Ta6FeGa2 (P-62m, hexagonal) by r²SCAN -> volume 16.5 A^3/atom
Mg5Pd (P4/mmm, tetragonal) by r²SCAN -> volume 20.2 A^3/atom
Sr3AsBi (Pmmn) by r²SCAN -> volume 36.5 A^3/atom
β-Na2ThF6 by HSE -> volume 13.4 A^3/atom
BaSrUNiO6 (F-43m) by PBEsol+U -> volume 13.7 A^3/atom
Li2IrI5Br (Cm) by r2SCAN+D3(BJ) -> volume 30.2 A^3/atom
Ti4WGe3 (I4/mcm, tetragonal) by GGA-PBEsol -> volume 15.4 A^3/atom
Co2Ni3Al2 (C2/m, monoclinic) by PET-OMat-S (machine-learned potential) -> volume 11.5 A^3/atom
MgPt2Al2 (Pmmn, orthorhombic) by GGA-PBEsol -> volume 16.5 A^3/atom
Au2Ag7 (P-62m, hexagonal) by EAM (force field) -> volume 17.3 A^3/atom
HfZr5GaBi2 (Amm2) by PET-OMAD-S (machine-learned potential) -> volume 22.0 A^3/atom
Zr2TaSeS4Te (Cm, monoclinic) by rVV10 -> volume 24.1 A^3/atom
BaSrIrAl (Cm, monoclinic) by SG4 -> volume 33.8 A^3/atom
BaCa3Ge2 (Pmc2_1, orthorhombic) by PET-OMAD-S (machine-learned potential) -> volume 29.7 A^3/atom
cubic spinel cadmium indate by SCAN+rVV10 -> volume 13.9 A^3/atom; vs lab value: volume 13.75 Å³/atom (diffraction)
Mn4AlFeCo2C8 (C2) by GGA-PBEsol -> volume 9.8 A^3/atom
Fe3Pt6MnNi2 (C2/m, monoclinic) by MACE-MPA-0 (machine-learned potential) (remark: not the ground state) -> volume 14.0 A^3/atom
wurtzite magnesium sulfide by PET-OMAD-S (machine-learned potential) -> volume 22.5 A^3/atom; vs lab value: MgS (Fm-3m): volume 17.61 Å³/atom (diffraction)
InGa2AlN2P2 (Pm, monoclinic) by PET-OMAD-S (machine-learned potential) -> volume 16.6 A^3/atom
Nb3SeS (Cmcm, orthorhombic) by rev-vdW-DF2 -> volume 18.6 A^3/atom
Pt4Se6TeS (Cm) by rev-vdW-DF2 -> volume 20.9 A^3/atom
Mg2AgGaSeS3 (Cm, monoclinic) by SevenNet-l3i5 (machine-learned potential) -> volume 23.5 A^3/atom
SrCaIrPtSn4 (Amm2, orthorhombic) by BEEF-vdW -> volume 24.7 A^3/atom
InSnSb (R3m, rhombohedral) by r2SCAN+SOC -> volume 29.8 A^3/atom
MoCo5 (P-62m) by EAM (force field) -> volume 11.9 A^3/atom
Ti5CrN6 (C2/m) by GGA-PBEsol (remark: not the ground state) -> volume 9.1 A^3/atom
Ru5Ir6Co (Immm, orthorhombic) by r²SCAN -> volume 13.7 A^3/atom
Zn2InMg (P-1, triclinic) by GGA-PBEsol (remark: doubtful: it relaxed to a cell whose proportions differ from the given one's by over 8%) -> volume 18.6 A^3/atom
SbAs (antimony arsenide) (Imm2, orthorhombic) by r2SCAN+D3(BJ) -> volume 25.4 A^3/atom; vs lab value: SbAs (R-3m): volume 25.35 Å³/atom (diffraction)
Ag2GeTe3 (Imm2, orthorhombic) by SevenNet-0 (machine-learned potential) -> volume 32.4 A^3/atom
Ag2AlGaSSe3 (P1, triclinic) by HSE -> volume 24.0 A^3/atom
TiCo3Ni5 (Imm2, orthorhombic) by EAM (force field) -> volume 11.6 A^3/atom